Simulation summary

Task: estimate the PBEsol result for MgZn₃S₄ (#156).
Answer: volume per atom 20.0 Å3/atom

Task: estimate the r2SCAN result for InCuGa₂O₄ (#187).
Answer: volume per atom 11.8 Å3/atom

Q: What does LDA give for Bi₂SbS₃ (#164) (pressurized to 0.5 GPa)?
A: The computed band gap is 0.00 eV.

Task: estimate the r2SCAN result for wolframite-type ScNbO₄ (remark: doubtful).
Answer: directional harmonic mean hole mass ⟨1/mh*⟩⁻¹ 2.645 m_0

Q: What does r2SCAN give for Li₂SrTa₂Se₇ (#139)?
A: The enthalpy of formation is -1.06 eV atom⁻¹.

Q: What does PBEsol give for Ti₂AgCu (#99) (remark: doubtful: it includes the strain energy of another functional's geometry)?
A: The enthalpy of formation is -0.08 eV atom⁻¹.

In experiments on NbC (Fm-3m), the Debye temperature is 740 K (NaCl type, from elastic constants).
Task: estimate the PET-OMat-S (machine-learned potential) result for rock-salt NbC (#225).
Answer: polycrystalline longitudinal sound velocity 7.962 km s⁻¹, shear sound speed (polycrystalline) 4.434 km s⁻¹ and θD from the mean sound velocity 652.6 K

Task: estimate the PBE+D3 result for B4 ZnO (remark: doubtful: it includes the strain energy of another functional's geometry).
Answer: energy relative to the P42/mnm phase -30.14 meV atom⁻¹

Task: estimate the PBE+D3(BJ) result for rock-salt LaAs.
Answer: modulus of rigidity (Hill average) 42.37 GPa, Young's modulus (Voigt–Reuss–Hill average) 105.8 GPa, elastic stiffness constant C11 170.5 GPa, elastic stiffness constant C12 20.17 GPa and elastic stiffness constant C44 28.30 GPa

Q: What does r2SCAN give for Li₂TaNbO₆ (#83)?
A: The lattice parameter along the a axis is 5.378 Å, the unit cell dimension c is 3.917 Å, the density is 5.625 g cm⁻³ and the mean nearest-neighbour distance is 2.051 Å.

Q: What does r2SCAN give for Al₂PSb (#156) (-1.5% uniaxial deformation along [11-20], cell otherwise fixed)?
A: The computed smallest direct gap is 0.730 eV.

Experimentally, unstrained TiO2 (P42/mnm) has a volume of 10.40 Å³/atom (diffraction).
Task: estimate the Buckingham (force field) result for TiO₂-II (#60) (under uniaxial strain of -0.5% in the [001] direction).
Answer: volume per atom 10.0 Å3/atom